Cu₃O₂F₂ [P2₁/c, No. 14], (010) face, film 12.0 angstroms in thickness | hybrid DFT (HSE06) (remark: doubtful: two programs disagree under PBEsol) | maximum local spin moment 0.777 μ_B
samarium oxide fluoride (SmOF) [Pnma, No. 62], (001) face, film 3.4 angstroms in thickness | HSE12 | maximum local spin moment 4.850 μ_B
dicesium uranium hexabromide (Cs₂UBr₆) [Fm3̄m, No. 225] | rVV10+U | maximum local spin moment 1.971 μ_B
wurtz-kesterite SnCoLi₂S₄ | DFT (r2SCAN) | maximum local spin moment 2.418 μ_B
Cs₂Sb [Pnma, No. 62], neutral vacant antimony site (Vac_{Sb}) (11-fold site), simulation box of 48 atoms | DFT (LDA) (remark: doubtful: the result may have an error that comes from the set-up or the analysis) | maximum local spin moment 0.000 μ_B
Mo₂CaO₄ [Imma, No. 74] | DFT (r2SCAN) | maximum local spin moment 1.677 μ_B
CrVO4-type PVO4 [Cmcm] | vdW-DF2 (remark: not the ground state) | maximum local spin moment 1.838 μ_B [lab value: ordered moment 0.8 μB (for V, 2 K, neutron powder diffraction)]
ULi₂Br₆ [C2/m, No. 12] | DFT (r2SCAN) | maximum local spin moment 2.056 μ_B
potassium chromium disulfide (KCrS₂) [R3m, No. 160] | MGGAC | maximum local spin moment 3.069 μ_B [lab value: KCrS2 (R-3m): ordered moment 3.04 μB (for Cr, powder neutron diffraction)]
FrRbMnF6 [F-43m] | hybrid DFT (HSE06) | maximum local spin moment 2.663 μ_B
Ag₂Cr₂SbS₆ [C2/m, No. 12], (010) face, film 10.7 angstroms in thickness | HISS | maximum local spin moment 2.952 μ_B
α-CaB2H8 [Fddd], neutral H vacancy (site 1 of 2), 44-atom cell | DFT (r2SCAN) (remark: doubtful: two programs disagree under PBEsol) | maximum local spin moment 0.332 μ_B
delafossite silver indium oxide [R3̄m, No. 166], mercury substituting for indium (Hg_{In}), substituted fraction x = 1/7 | DFT-PBEsol | maximum local spin moment 0.057 μ_B
copper(II) tantalate (CuTa₂O₆) [P1̄, No. 2], (100) face, film 14.6 angstroms in thickness | hybrid DFT (HSE06) (remark: not the ground state) | maximum local spin moment 0.776 μ_B
Pd3Ni [P4/mmm] | hybrid DFT (HSE06) (remark: doubtful: the run may have ended in a false, metastable or unconverged electronic or spin state) | maximum local spin moment 1.359 μ_B
FeBaO₆I [P312, No. 149], (112̄0) face, film 5.2 angstroms in thickness | hybrid DFT (HSE06) (remark: not the ground state; doubtful: the cell isn't fully relaxed) | maximum local spin moment 0.784 μ_B
SnCoK₂O₄ [I4̄, No. 82] | TASK | maximum local spin moment 2.659 μ_B
ilmenite (iron titanium trioxide) | DFT (r2SCAN) | maximum local spin moment 3.709 μ_B [lab value: ordered moment 4 μB (ilmenite, for Fe)]
ferric fluoride (FeF₃) [I4₁/amd, No. 141] | GAM | maximum local spin moment 4.167 μ_B [lab value: FeF3 (pyrochlore, Fd-3m): ordered moment 3.32 μB (for Fe, neutron diffraction)]
Mn₃NaO₆ [C2/m, No. 12] | DFT (LDA) | maximum local spin moment 2.487 μ_B
brannerite Ti₂UO₆ | HISS | maximum local spin moment 1.656 μ_B
CuMn₂As₂O₈ [P1̄, No. 2], (001) face, film 18.5 angstroms in thickness | HSE12 | maximum local spin moment 4.376 μ_B
Rb2CuCl2Br2 [Cmce], (001) surface, 7.1 Å film | DFT (r2SCAN) | maximum local spin moment 0.516 μ_B
HfBi₂FeO₆ [P2₁/c, No. 14], (010) face, film 9.0 angstroms in thickness | DFT-PBEsol | maximum local spin moment 3.394 μ_B